Calculated properties

wurtzite AlN doped with B (8.33% of all cation sites), with the dopants restricted to alternating c-planes, unstrained Al44B4N48 supercell by r²SCAN (remark: not checked against measurements) => cell parameter a 3.066 Å, c-axis lattice constant 4.910 Å
layered hexagonal GaN alloyed with Y (16.7% of the cation sublattice), flat layers imposed, lattice-matched in plane to wurtzite (0001), biaxially strained by -2%, one SQS supercell (Ga40Y8N48) by LDA (remark: not checked against measurements) => cell parameter a 3.192 Å, c-axis lattice constant 5.562 Å
TiO2 (rutile), (111) film, 0% biaxial strain, space group P42/mnm, ideal rutile axes with a ≤ b by LDA (remark: not checked against measurements) => lattice parameter along the a axis 4.552 Å, unit-cell dimension b 4.552 Å, c lattice parameter 2.919 Å, V per formula unit 30.24 Å³
polar orthorhombic (Pca21) HfO2 with Sr on 3.12% of the cation sites and compensating vacancies on 1.56% of the O sites, stress-free, one quasi-random Hf31SrO63 cell by r2SCAN+rVV10 (remark: not checked against measurements) => cell parameter a 5.243 Å, cell length b 5.022 Å, c-axis lattice constant 5.067 Å
polar orthorhombic (Pca21) ZrO2 with Gd on 6.25% of the cation sites and compensating vacancies on 1.56% of the O sites, (111) film, 0% biaxial strain, one Zr30Gd2O63 SQS by PBEsol (remark: not checked against measurements) => cell parameter a 5.258 Å, cell length b 5.075 Å, c-axis lattice constant 5.124 Å
polar orthorhombic (Pca21) Hf0.5Zr0.5O2 with Si on 6.25% of the cation sites, (111) film at 0% biaxial strain, one quasi-random Hf15Zr15Si2O64 cell by r2SCAN+rVV10 (remark: not checked against measurements) => cell parameter a 5.276 Å, cell length b 5.029 Å, c-axis lattice constant 5.039 Å
layer-ordered wurtzite AlN with Sc on 16.7% of cation sites, filling one basal plane after the next adjacent one, unstrained Al40Sc8N48 supercell by r2SCAN+rVV10 => cell parameter a 3.168 Å, c-axis lattice constant 5.057 Å
Pca2₁ HfO2:N (3.12% anion-site substitution, 1.56% of O sites vacant for charge compensation), unstrained Hf32O61N2 supercell by PBEsol (remark: not checked against measurements) => cell parameter a 5.224 Å, cell length b 5.020 Å, c-axis lattice constant 5.060 Å
AlN in the NaCl (B1) structure containing 12.5% zinc and 12.5% zirconium on the metal sites, zero stress, one Al36Zn6Zr6N48 special quasirandom structure (SQS) by r2SCAN+rVV10 (remark: not checked against measurements) => cell parameter a 4.170 Å
BaSnO3 perovskite, stress-free, space group Pm-3m, pseudocubic axes a ≤ b ≤ c by r2SCAN+rVV10 => lattice parameter along the a axis 4.121 Å, unit-cell dimension b 4.121 Å, c lattice parameter 4.121 Å, V per formula unit 69.98 Å³
Ca-doped zincblende GaN (6.25% cation substitution) with charge-compensating vacancies on 2.08% of the N sites, zero stress, one Ga45Ca3N47 special quasirandom structure (SQS) by PBEsol (remark: not checked against measurements) => cell parameter a 4.540 Å
rutile TiO2 with 1 Si for Ti in 8 formula units, (001) film at 0% biaxial strain, space group C2/m, the ideal rutile cell's axes a ≤ b by PBEsol (remark: not checked against measurements) => lattice parameter along the a axis 4.551 Å, unit-cell dimension b 4.551 Å, c lattice parameter 2.913 Å, V per formula unit 30.16 Å³, largest absolute difference between a cell angle and 90° 0.3 deg
cation–anion codoped Pca2₁ HfO2 (Ta on 6.25% of cation sites, N on 3.12% of anion sites), zero stress, one Hf30Ta2O62N2 special quasirandom structure (SQS) by r2SCAN+rVV10 (remark: not checked against measurements) => cell parameter a 5.229 Å, cell length b 5.008 Å, c-axis lattice constant 5.042 Å
wurtzite Al0.67Sc0.33N alloyed with Mg and Si at 8.33% and 8.33% of the cation sites, respectively, zero stress, one Al24Sc16Si4Mg4N48 special quasirandom structure (SQS) by LDA (remark: not checked against measurements) => cell parameter a 3.254 Å, c-axis lattice constant 4.915 Å
polar orthorhombic (Pca21) Hf0.5Zr0.5O2 with Al on 12.5% of the cation sites and compensating vacancies on 3.12% of the O sites, (111) film at 0% biaxial strain, one quasi-random Hf14Zr14Al4O62 cell by PBEsol (remark: not checked against measurements; a more distorted form of the stress-free polar phase is lower) => cell parameter a 5.216 Å, cell length b 4.988 Å, c-axis lattice constant 5.031 Å
polar orthorhombic (Pca21) HfO2 with Sm on 18.8% of the cation sites and compensating vacancies on 4.69% of the O sites, zero stress, one Hf26Sm6O61 special quasirandom structure (SQS) by PBEsol (remark: not checked against measurements; the polar phase is strongly distorted) => cell parameter a 5.230 Å, cell length b 5.117 Å, c-axis lattice constant 5.139 Å
wurtzite Al0.75Sc0.25N with La on 16.7% of the cation sites, (0001) film at -2% biaxial strain, one quasi-random Al28Sc12La8N48 cell by r2SCAN+rVV10 (remark: not checked against measurements) => cell parameter a 3.296 Å, c-axis lattice constant 5.314 Å
random zinc-blende Ga0.5In0.5As alloy by r²SCAN => cell length a 5.887 Å, As-Ga bond length (average) 2.478 Å, As-In bond length (average) 2.626 Å
polar orthorhombic (Pca21) Hf0.5Zr0.5O2 with Gd on 12.5% of the cation sites and compensating vacancies on 3.12% of the O sites, (001) film, +2% biaxial strain, one Hf14Zr14Gd4O62 SQS by r2SCAN+rVV10 (remark: not checked against measurements) => cell parameter a 5.373 Å, cell length b 5.189 Å, c-axis lattice constant 5.075 Å
wurtzite ZnO with Be on 50% of the cation sites, stress-free, one quasi-random Zn24Be24O48 cell by r²SCAN (remark: not checked against measurements) => cell parameter a 2.967 Å, c-axis lattice constant 4.791 Å
P-doped wurtzite GaN (4.17% anion substitution), unstrained Ga48P2N46 supercell by LDA (remark: not checked against measurements) => cell parameter a 3.180 Å, c-axis lattice constant 5.185 Å
wurtzite GaN alloyed with Ca and Zr at 8.33% and 8.33% of the cation sites, respectively, (0001) film, +2% biaxial strain, one Ga40Ca4Zr4N48 SQS by r2SCAN+rVV10 (remark: not checked against measurements) => cell parameter a 3.331 Å, c-axis lattice constant 5.149 Å
Ruddlesden-Popper Sr3Ti2O7 supercell (2 f.u.) in which Sn replaces 2 of the Ti atoms, lowest arrangement found, stress-free, space group P21/m, the ideal Ruddlesden-Popper cell's axes a ≤ b by r2SCAN+rVV10 (remark: not checked against measurements) => lattice parameter along the a axis 3.976 Å, unit-cell dimension b 3.976 Å, c lattice parameter 20.412 Å, V per formula unit 161.35 Å³, average cation–anion–cation bond angle between linked octahedra 171.1 deg, largest absolute difference between a cell angle and 90° 0.3 deg
Pd-Cd compound PdCd [P4/mmm] by r²SCAN => unit-cell edge length a 3.037 Å, c lattice constant 3.667 Å; vs lab value: a = 3.032, c = 3.623 Å (296 K, powder XRD)